{"formula": "Sc2Hf2ZrSi3", "sg": "P4/mbm", "xc": "r²SCAN", "remark": "the magnetic order is undecided", "magnetic moment per atom [μ_B/atom]": 0.29}
{"formula": "ScAl7O12", "sg": "Pc", "xc": "r²SCAN", "formation energy per atom [eV per atom]": -3.34}
{"formula": "MnAlSi", "sg": "I4mm", "case": "(110) surface, no spin", "xc": "r²SCAN", "surface energy γ [J/m^2]": 2.15}
{"formula": "CsHf12N15", "sg": "P-31m", "xc": "r²SCAN", "D_calc [g/cm^3]": 9.80, "ΔE vs. competing phases [meV atom⁻¹]": 50, "cohesion energy [eV per atom]": 7.09, "total density of states (TDOS) at E_F [per eV per atom]": 0.14}
{"formula": "LiRhGeO4", "sg": "P4122", "xc": "HSE", "computed band gap [eV]": 4.05}
{"formula": "Ta2Ga2N", "sg": "P6_3/mmc", "xc": "r²SCAN", "D_calc [g/cm^3]": 11.66, "ΔE vs. competing phases [meV atom⁻¹]": 128, "cohesion energy [eV per atom]": 5.84, "total density of states (TDOS) at E_F [per eV per atom]": 0.24}
{"formula": "Cu3Al7O12", "sg": "P-31m", "xc": "r²SCAN", "magnetic moment per atom [μ_B/atom]": 0.00}
{"formula": "GdScS3", "sg": "Pnma", "xc": "r²SCAN", "maximum magnetic moment on an individual atom [μ_B]": 6.98, "μ_0M_s [T]": 0.00, "ferromagnetic stabilization energy relative to the lowest competing magnetic order [meV per magnetic atom]": -2}
{"formula": "tin sesquiselenide (Sn2Se3)", "sg": "P2_1/m", "xc": "r2SCAN+rVV10", "cell volume per atom [Å³/atom]": 27.0}
{"formula": "Si5O4N4", "sg": "Pca2_1", "xc": "r²SCAN", "cell volume per atom [Å³/atom]": 12.0}
{"formula": "polonium(IV) oxide (PoO2)", "sg": "Fm-3m", "xc": "r2SCAN+U", "computed E_g (direct) [eV]": 3.38}
{"formula": "CoAl2VO6", "sg": "R3", "xc": "r²SCAN", "formation energy per atom [eV per atom]": -2.63}
{"formula": "Nb4SiS4", "sg": "I4/mcm", "xc": "GGA-PBEsol", "formation energy per atom [eV per atom]": -0.99}
{"formula": "Hf6C5As2", "sg": "P-3m1", "xc": "r2SCAN+rVV10", "D_calc [g/cm^3]": 11.64, "ΔE vs. competing phases [meV atom⁻¹]": 102, "cohesion energy [eV per atom]": 7.49, "total density of states (TDOS) at E_F [per eV per atom]": 0.25}
{"formula": "Ti7TaC8(100) surface", "sg": "Fm-3m", "case": "slab: large", "xc": "RPBE", "adsorption energy of atomic hydrogen at the GGA-RPBE level [eV]": -0.31}
{"formula": "TiCu24Al7", "sg": "Fm-3m", "case": "(110) surface", "xc": "r²SCAN", "surface energy γ [J/m^2]": 1.57}
{"formula": "Cu4ZnSi2S7", "sg": "Cc", "xc": "HSE", "cell volume per atom [Å³/atom]": 18.2}
{"formula": "Zn3FeTa2N6", "sg": "P2_1", "xc": "r²SCAN", "cell volume per atom [Å³/atom]": 12.6}
{"formula": "Ca9Bi2Te6", "sg": "P2_1/c", "xc": "r2SCAN+rVV10", "G [GPa]": 22, "Young's modulus (Y) [GPa]": 55}
{"formula": "Te4S5(100) surface", "sg": "C2", "xc": "r2SCAN+rVV10", "valence band maximum below the vacuum level [eV]": 5.20}
{"formula": "ThFe2P2", "sg": "Pnma", "xc": "r2SCAN+rVV10", "cell volume per atom [Å³/atom]": 14.5}
{"formula": "Ta3CrC4", "sg": "R-3m", "case": "H_i", "xc": "r²SCAN", "change in total magnetic moment of the cell on adding one H atom [μ_B]": 0.04}
{"formula": "Cu2TiO3", "sg": "P4/mmm", "xc": "HSE", "computed band gap [eV]": 3.38}
{"formula": "CePt8", "sg": "I4/mmm", "xc": "r²SCAN", "cell volume per atom [Å³/atom]": 16.4}
{"formula": "GeMoO5", "sg": "P4/n", "xc": "r2SCAN+U+rVV10", "cell volume per atom [Å³/atom]": 12.0}
{"formula": "Au4GeAs7", "sg": "P1", "xc": "r²SCAN", "bulk modulus B [GPa]": 56}
{"formula": "sodalite-type Mg4P6N12S", "xc": "r²SCAN", "cell volume per atom [Å³/atom]": 12.3, "expt.": "volume = 12.37 Å³/atom (diffraction)"}
{"formula": "Cs3Cu3Sb2O8", "sg": "R-3m", "xc": "r²SCAN", "G [GPa]": 10, "Young's modulus (Y) [GPa]": 25}
{"formula": "PrCdPSe", "sg": "P3m1", "xc": "r2SCAN+rVV10", "bulk modulus B [GPa]": 64}
{"formula": "Sr2C3", "sg": "C2/m", "xc": "r²SCAN", "formation energy per atom [eV per atom]": -0.17}
{"formula": "HfV15O40", "sg": "I4", "xc": "r2SCAN+U", "G [GPa]": 32, "Young's modulus (Y) [GPa]": 72}
{"formula": "HgCdS2", "sg": "I-42d", "xc": "r2SCAN+rVV10", "formation energy per atom [eV per atom]": -0.49}